Formula & Symmetry & System & Theory & Remark & Result & experimental value \\
\hline
HgZn2Se3 & Imm2 & (100) surface, 8.2 Å film & RPBE & doubtful: it includes the strain energy of another functional's geometry & surface energy per unit area 0.09 J m-2 & - \\
AgI4In & P2/m & free-standing 2D crystal, N = 3 layers & DFT-PBE & - & calculated minimum vertical band gap 0.660 eV & - \\
GeSb2Te4 & R3m & free-standing 2D crystal, 1L & hybrid DFT (HSE06) & doubtful & electron affinity (EA) 4.12 eV & - \\
K2BrI & P4/mmm & (110) surface, 14.8 Å film & hybrid DFT (HSE06) & - & VBM depth below vacuum 5.98 eV & - \\
CCr3N3Ta & P3m1 & Si(C) defect, 1 of 4 replaced & DFT-PBEsol & - & cell parameter a 2.784 Å; cell length c 10.75 Å; mean dopant–neighbour distance over the 6 closest atoms 2.309 Å; per-atom volume change ΔV/V_0 3.307 % & - \\
Cl2O2TiZn & - & S(Cl) defect (next to 2 Ti) in a sheet, 1 of 8 replaced & DFT-PBEsol & doubtful & VBM depth below vacuum 7.48 eV & - \\
In6TeSe3S2 & - & sheet & r2SCAN+D4 & doubtful & electron affinity (EA) 4.32 eV & - \\
Ni2Si & Fm-3m & neutral Si vacancy, 24-atom cell, Ni-rich & RPBE & doubtful: it includes the strain energy of another functional's geometry & formation enthalpy 1.08 eV & - \\
ordered Mg0.5Zn0.5O & R-3m & V(Mg)× defect, biaxially strained by +2.4% in the (0001) plane ({111} in cubic notation), cell of 28 atoms, elemental reference states & SevenNet-l3i5 (machine-learned potential) & - & formation enthalpy 6.55 eV & - \\
ordered MoS0.5Se1.5 & P-6m2 & Se(Mo)× defect (site 2 of 3), 36-atom supercell, referenced to the pure elements & DFT (LDA) & doubtful: it includes the strain energy of another functional's geometry & formation enthalpy 4.89 eV & - \\
Cd3Pd & Pm-3m & - & DFT-PBEsol & - & cell parameter a 4.160 Å & - \\
cubic perovskite CaO3Sn & Pm-3m & - & DFT-PBE & - & volume 13.4 Å³ per atom & volume 12.28 Å³/atom (diffraction) \\
Hf2SSe2Te & P3m1 & neutral Te interstitial, 24-atom cell & RPBE & doubtful & N(E) within ~0.4 eV of E_F 0.117 states/eV per atom & - \\
ordered Sn0.25Si0.25Ge0.5 & Pmn2_1 & Ge(Si)× defect, 32-atom supercell, referenced to the pure elements & DFT-PBE & doubtful: it includes the strain energy of another functional's geometry & formation enthalpy -0.03 eV & - \\
CNNbTi & P4/mmm & (110) face, 8.8 Å thick layer & WC & doubtful: it includes the strain energy of another functional's geometry & surface energy per unit area 1.67 J m-2 & - \\
ordered Sn0.5Ge0.5S0.5Te0.5 & Cm & (010) face, 8.4 Å thick layer & DFT-PBEsol & - & VBM depth below vacuum 4.78 eV & - \\
tetragonal InTe2Tl & - & Pb(Tl) defect, 1 of 8 replaced & DFT-PBE & - & cell parameter a 8.624 Å; cell length c 7.308 Å; mean dopant–neighbour distance over the 10 closest atoms 3.607 Å; per-atom volume change ΔV/V_0 -1.763 % & - \\
Cs2ClBr & R-3m & - & DFT-PBE & - & bulk modulus B_0 11 GPa & - \\
ordered Sn0.5Ge0.5O2 & I4_1/a & (001) face, 10.7 Å thick layer & DFT (r2SCAN) & - & electron affinity (EA) 6.27 eV & - \\
GdP2Pd2 & I4/mmm & (100) face, 8.2 Å thick layer & DFT (r2SCAN) & - & maximum local spin moment 7.119 μ_B & - \\
H4Mg3O5 & P-3m1 & Bi(Mg) defect (site 1 of 2), 1 of 12 replaced & r2SCAN+D3(BJ) & - & cell parameter a 3.150 Å; cell length c 12.07 Å; per-atom volume change ΔV/V_0 7.975 % & - \\
OPYZn & R-3m & (11-20) face, 5.8 Å thick layer & DFT-PBE & doubtful: it includes the strain energy of another functional's geometry & surface energy per unit area 1.05 J m-2 & - \\
ordered W0.5Mo0.5O3 & Pm & free-standing 2D crystal, N = 2 layers & rev-vdW-DF2 & doubtful & electron affinity (EA) 7.22 eV & - \\
HfN3TiZr & P3m1 & Bi(Hf) defect, 1 of 4 replaced & DFT (r2SCAN) & - & N(E) within ~0.4 eV of E_F 0.325 states/eV per atom & - \\
AlBN2 & R3m & Zn(Al) defect, 1 of 7 replaced & DFT-PBEsol & doubtful: the moment doesn't fit the electron count, so bands are partly filled on this k-mesh & net spin magnetic moment per cell 0.665 μ_B; maximum local spin moment 0.086 μ_B & - \\
MnFeGe4 & - & (100) film, about 9 Å thick & DFT-PBE & - & workfunction 4.50 eV & - \\
rock-salt ClCs & - & (110) face, 7.3 Å thick layer & r2SCAN+rVV10 & doubtful: it includes the strain energy of another functional's geometry & surface energy per unit area 0.28 J m-2 & - \\
SnSi3C2Ge2 & P3m1 & Ga substituting for Sn, 1 in 4 & DFT (r2SCAN) & - & cell parameter a 3.562 Å; cell length c 12.07 Å; mean dopant–neighbour distance over the 3 closest atoms 2.083 Å; per-atom volume change ΔV/V_0 -2.284 % & - \\
MgScGaO4 & R3m & (11-20) surface, 4.9 Å film & hybrid DFT (HSE06) & - & electron affinity (EA) 2.10 eV & - \\
BiCuOTe & P4/nmm & - & PW91 & - & N(E) within ~0.4 eV of E_F 0.117 states/eV per atom & - \\
ordered Ba0.5Sr0.5TaO3 & P4/mmm & Cl(O) defect (site 1 of 3), 1 of 24 replaced & DFT-PBEsol & - & N(E) within ~0.4 eV of E_F 0.252 states/eV per atom & - \\
KZnP & P63/mmc & neutral Zn vacancy, under -1% of biaxial strain in the (0001) plane, 24-atom cell, from the pure elements & PET-OMat-S (machine-learned potential) & - & formation enthalpy 2.19 eV & - \\